DFT results

Q: What does DFT-PBEsol give for the (110) surface of zinc-blende GaN (F-43m) (11.1 Å film)?
A: The electron affinity is 4.25 eV.
In the lab, GaN (wurtzite, P63mc) shows an electron affinity of 4.1 eV (298 K).

Q: What does DFT-PBE give for CoFeNiPt (Pmmm) (in-plane biaxial strain of -1%, (001)-oriented, i.e. {001} in the tetragonal setting)?
A: The average DOS within approximately ±0.4 eV of the Fermi level is 0.818 states/eV per atom, the spin polarization near the Fermi level is -43.43 % and the maximum local spin moment is 2.902 μ_B.

Task: estimate the MACE-MPA-0 (machine-learned potential) result for Mg substituting for Ti (site 2 of 2) in HfTi3Si8 (C222) (1 in 6).
Answer: substitution energy 2.50 eV

Q: What does DFT (r2SCAN) give for a neutral Sc vacancy (site 1 of 3) in AlN₅Sc₃Y (Cm) (supercell size: 50 atoms) (remark: doubtful: the moment doesn't fit the electron count, so bands are partly filled on this k-mesh)?
A: The total magnetization of the cell is 1.879 μ_B and the maximum local spin moment is 0.590 μ_B.

Q: What does DFT-PBEsol give for a neutral S vacancy in a sheet of In2SeS (36-atom cell, from the pure elements)?
A: The energy of formation is 2.42 eV.

Q: What does DFT-PBE give for a (112̄0) surface slab of germanium telluride (slab thickness of about 13 Å)?
A: The electron affinity is 4.09 eV.

Task: estimate the vdW-DF-cx result for a neutral Sb vacancy (site 2 of 3) in BiGeSb₃Te₇ (P3m1) (relative to the pure elements, supercell of 36 atoms) (remark: doubtful: it includes the strain energy of another functional's geometry).
Answer: energy of formation 1.72 eV

Task: estimate the DFT-PBE result for the zincblende indium phosphide(110) surface (F4̄3m) (t_film = 10.5 Å).
Answer: mean nearest-neighbour distance 2.560 Å, distance between the top and bottom atomic planes of the slab 8.869 Å and minimum nearest-neighbour distance 2.537 Å

Q: What does DFT-PBEsol give for GdNi₅ (P6/mmm)?
A: The enthalpy of formation is -0.31 eV/atom.
In experiments on it, the formation enthalpy is -165 kJ/mol (powder, direct synthesis calorimetry).

Task: estimate the DFT (r2SCAN) result for a neutral Ru vacancy (8-fold site) in Cu₂Ru₄Ta₃Ti₃ (P3̄m1) (supercell size: 36 atoms).
Answer: mean radial displacement of the defect's first coordination shell (positive outward) -0.107 Å and maximum host-atom displacement 0.173 Å

Task: estimate the AM05 result for the neutral H interstitial in F₄FeNi (Cmmm) (supercell size: 24 atoms).
Answer: total magnetization of the cell 8.999 μ_B and maximum local spin moment 3.576 μ_B

Task: estimate the DFT-PBEsol result for the MgTe₃(100) surface (P4̄2₁m) (t_film = 3.9 Å).
Answer: ionisation energy 4.88 eV

Task: estimate the PBE+D3(BJ) result for the cesium triiodide(001) surface (Pnma) (t_film = 15.7 Å).
Answer: ionisation energy 6.07 eV

Q: What does DFT (r2SCAN) give for a neutral Si vacancy (site 3 of 5) in Si₅Sn (P2₁/m) (24-site supercell, μ_Sn at the Sn-rich limit)?
A: The energy of formation is 2.73 eV.

Q: What does DFT-PBEsol give for a neutral Ge antisite on the Zn site in GeO₈SiZn₄ (I4̄) (supercell size: 28 atoms)?
A: The mean radial displacement of the defect's first coordination shell (positive outward) is 0.117 Å and the maximum host-atom displacement is 0.465 Å.

Task: estimate the DFT (r2SCAN) result for a Te atom occupying a Bi lattice site in cubic lithium bismuthide (on 1 of 8 sublattice sites) (remark: doubtful).
Answer: average bond length at the dopant site (8 nearest neighbors) 2.919 Å

Task: estimate the PET-MAD-S 1.6 (machine-learned potential) result for a free-standing 2D crystal of BiSb₃Se₄Te₂.
Answer: ΔE_mix vs. isostructural 2D Bi₂Se₂Te and 2D Sb₂Se₂Te -1.062 meV atom⁻¹

Q: What does MACE-MPA-0 (machine-learned potential) give for CCrMoN (P3m1)?
A: The enthalpy of formation is -0.21 eV/atom.

Q: What does WC give for a (111) film of PtSn2 (about 11 Å thick)?
A: The electron work function is 4.21 eV.

Q: What does rigid-ion Morse (force field) give for Mg5ZnO6 (P31m)?
A: The ΔH_mix relative to ZnO (P63mc) and MgO (P63mc) is -0.375 meV atom⁻¹.

Q: What does PBE+D3(BJ) give for Pt₃S₈Sn (P3̄m1)?
A: The V/N is 18.6 Å^3/atom.

Q: What does PW91 give for a sheet of HfNBr?
A: The ionisation energy is 5.96 eV.

Q: What does HSE03 give for the alpha-cristobalite-like carbon dioxide(001) surface (t_film = 9.9 Å)?
A: The calculated band gap E_g is 7.38 eV.

Task: estimate the PET-OMat-S (machine-learned potential) result for CCoIr₃ (P4/mmm).
Answer: enthalpy of formation 0.48 eV/atom

Task: estimate the DFT-PBE result for a Zn atom occupying a Ga lattice site in Al₂GaInO₆ (R3) (on 1 of 4 sublattice sites).
Answer: maximum local spin moment 0.083 μ_B

Task: estimate the DFT-PBEsol result for a neutral Ti vacancy (next to 4 Ge and 6 Si) in TiGeSi (F222) (36-atom cell).
Answer: mean radial displacement of the defect's first coordination shell (positive outward) -0.031 Å and maximum host-atom displacement 0.143 Å

Q: What does DFT-PBE give for a (100) surface slab of AgIn (approximately 12 Å in thickness, {101}-oriented in the parent tetragonal frame, gold in place of the outermost indium) (remark: doubtful)?
A: The average DOS within approximately ±0.2 eV of the Fermi level is 0.339 states/eV per atom.

Task: estimate the DFT-PBE result for Fe2Co5 (C2/m).
Answer: magnetization M 1.86 μB per atom

Q: What does hybrid DFT (HSE06) give for an Au atom occupying a Zn lattice site (site 2 of 2) in Al₃InO₈Zn₂ (Cm) (on 1 of 4 sublattice sites) (remark: doubtful)?
A: The calculated largest gap near E_F is 1.509 eV.

Task: estimate the DFT-PBE result for a neutral Ir vacancy (14-fold site) in GaIr₄Mg₂Sb (R3̄m) (relative to the pure elements, supercell of 32 atoms).
Answer: energy of formation -0.49 eV

Task: estimate the WC result for HfO₄S₄TiZr₂ (C2) (remark: doubtful: the cell and its end members may not have kept one structure).
Answer: ΔH_mix relative to HfZr₂TiO₈ (C222) and HfZr₂TiS₈ (C222) 194.3 meV atom⁻¹

Task: estimate the DFT (r2SCAN) result for the brookite titanium dioxide(010) surface (t_film = 9.3 Å).
Answer: specific surface energy 1.13 J/m^2
In experiments on TiO2 (brookite, Pbca), the mean surface energy is 1 J/m² (calorimetry).